First-principles data

DFT (r2SCAN) predicts that a neutral Al vacancy (V_Al) in ordered In0.6Al0.4As (C2/m) (30-atom cell, from the pure elements) has a formation energy of 1.84 eV.

DFT (r2SCAN) gives a CaMnAsH(100) slab (P4/nmm) (5.7 Å film) an electronic DOS in a window of about ±0.2 eV centered on the Fermi energy of 0.330 states/eV per atom, a near-EF spin polarization of 44.89 % and a largest single-site spin moment (m_max) of 3.829 μB.

rVV10 predicts that a 2D sheet of In3GaTe2Se2 (Pm) (2 layers) has a conduction band minimum below the vacuum level of 4.87 eV.

r2SCANh gives substitutional Ir on the Zn site (Ir_Zn) (site 4 of 4) in 8H-zinc sulfide (1 in 24) a computed largest eigenvalue gap in the neighborhood of the Fermi level of 1.442 eV, a computed E_LUMO − E_HOMO of 1.442 eV, a total spin magnetic moment of the cell of 3 μB and a largest single-site spin moment (m_max) of 1.622 μB. In experiments on undoped ZnS (8H, P63mc), the band gap is 3.83 eV.

DFT (r2SCAN) predicts that Ba2Mg17 (R-3m) has an a of 10.63 angstrom and a c of 15.54 angstrom.

r2SCAN+D4 predicts that an ordered Mg0.5Zn0.5O(100) slab (Pmma) (14.8 Å film) has a computed min. direct gap of 3.129 eV. As measured, Mg0.5Zn0.5O (alloy, P63mc) has a band gap of 4.5 eV (film).

r2SCAN+SOC predicts that the (110) surface of Rh4Pt (I4/m) (8.5 Å film) (remark: doubtful: it includes the strain energy of another functional's geometry) has a specific surface energy of 2.71 J m⁻².

r2SCAN+D3(BJ)-ATM predicts that SrCa5O6 (C2/m) (remark: doubtful) has a me* of 0.56 mₑ.

r2SCAN+D3(BJ) gives a 2D sheet of InSbO3 (R-3) (3 layers) a cleavage energy of 0.25 J m⁻².

DFT (LDA) predicts that Se substituting for Cl in rorisite (CaFCl) (P4/nmm) (under +1.2% of biaxial strain in the (001) plane, 1 in 8) has a total spin magnetic moment of the cell of 1 μB and a largest single-site spin moment (m_max) of 0.716 μB.

PET-OMat-S (machine-learned potential) gives ScMnRuSi2 (I-4m2) a heat of formation of -0.69 eV/atom.

DFT (r2SCAN) predicts that substitutional Cu on the Rh site (Cu_Rh) (site 2 of 5) in CrFeRh14 (P4/mmm) (1 in 28) has an energy of substitution of 0.02 eV.